PBE run on La2Ag4MgCd (space group P4/mmm) (remark: without LO-TO splitting) finished: maximum zone-center phonon frequency (no LO-TO splitting) = 169 cm^-1
LDA run on HfCl3 (space group P63/mcm), at 0.5 GPa finished: average volume per atom = 22.6 Å3/atom
MACE-MPA-0 (machine-learned potential) run on Ni1 Pd1 (space group P-6m2, No. 187) (remark: without LO-TO splitting) finished: maximum zone-center phonon frequency (no LO-TO splitting) = 248 cm^-1
PBE run on Pt6FeNi7 (space group P4/mmm) finished: average volume per atom = 13.1 Å3/atom
PBEsol run on Co1 Cu2 Ni3 Sn2 (space group Pm, No. 6) finished: calculated bandgap energy = 0.00 eV
PBE run on aluminum tantalate (space group I4_1md, No. 109) finished: formation energy = -2.90 eV per atom
PET-OMat-S (machine-learned potential) run on hcp Pb (space group P63/mmc) finished: average volume per atom = 32.4 Å3/atom; vs experiment: volume = 29.31 Å³/atom (diffraction)
PBE run on Be3 Bi2 P1 Tl1 (space group P-6m2, No. 187) finished: formation energy = 0.15 eV per atom
PBEsol run on Li1 Na1 O1 (space group P4/nmm, No. 129), -2.4% biaxial (001) strain at constant perpendicular cell length finished: mean nearest-neighbour distance = 2.094 angstrom, minimum first-shell coordination distance d_min of Na = 2.352 angstrom, d_max from Na to its first coordination shell = 2.988 angstrom
PBE run on Co2 In9 K1 (space group P6/mmm, No. 191), 2 GPa finished: min. optical phonon freq. at Γ (imag. as negative) = 29.92 cm^-1
r2SCAN run on Be1 C1 Ge1 Te1 (space group I2_12_12_1, No. 24) (remark: doubtful) finished: mean density of states in a window of roughly ±0.2 eV centred on EF = 0.085 states/eV per atom
MACE-MPA-0+D3(BJ) (machine-learned potential) run on Mg4 O8 Sn1 Zr1 (space group P2/m, No. 10), biaxial ε∥ = +4.5%, (001) plane finished: average volume per atom = 12.1 Å3/atom
SevenNet-0 (machine-learned potential) run on Hf1 Nb2 O10 Zr2 (space group R-3m, No. 166), biaxial ε∥ = -2%, (0001) plane finished: strain energy Es = 6.819 meV/atom, average in-plane stress (tensile positive) = -4.994 GPa
PBE+U run on Ag3 O12 V4 Y1 (space group C2/m, No. 12) finished: formation energy = -2.06 eV per atom
SCAN run on Li2Ga (space group Cmcm) finished: mean density of states in a window of roughly ±0.2 eV centred on EF = 0.227 states/eV per atom
PBEsol run on AuCu3-type ScIn3 (space group Pm-3m, No. 221), biaxial ε∥ = -1%, (001) plane finished: average volume per atom = 21.8 Å3/atom; vs experiment: unstrained ScIn3 (Pm-3m): volume = 22.18 Å³/atom (diffraction)
LDA run on Cd6SeSTe4 (space group P3), +2.4% uniaxial strain along [1-100], other dimensions held (remark: doubtful: the gap is so narrow that the bands may be inverted) finished: conduction-band effective mass = 0.05 m_e
PBE run on Ca4Sc2Mn2O11 (space group P4/mmm) (remark: not the ground state) finished: average volume per atom = 12.2 Å3/atom
r2SCAN+rVV10 run on Mo3 Nb1 S7 Se1 (space group Pm, No. 6), biaxial ε∥ = +1.5%, (001) plane finished: mean density of states in a window of roughly ±0.4 eV centred on EF = 0.266 states/eV per atom
r2SCAN+rVV10 run on Ba2InSbO6 (space group P4/mmm) finished: calculated bandgap energy = 0.45 eV
PBE run on Al3 As2 P1 (space group P3m1, No. 156) (remark: without LO-TO splitting) finished: maximum zone-center phonon frequency (no LO-TO splitting) = 418 cm^-1
vdW-DF-C09 run on Ir1 Mn3 Mo3 Pt1 (space group Pm, No. 6), biaxial ε∥ = +1.5%, (001) plane finished: mean density of states in a window of roughly ±0.2 eV centred on EF = 1.153 states/eV per atom
WC run on 3C-gallium phosphide, in the AlP lattice finished: calculated lowest direct bandgap = 1.423 eV; vs experiment: unstrained GaP (zincblende, F-43m): smallest direct gap = 2.8 eV (0 K)
LDA run on Nb1 O6 Pb1 Sr2 (space group P4/mmm, No. 123) finished: formation energy = -2.75 eV per atom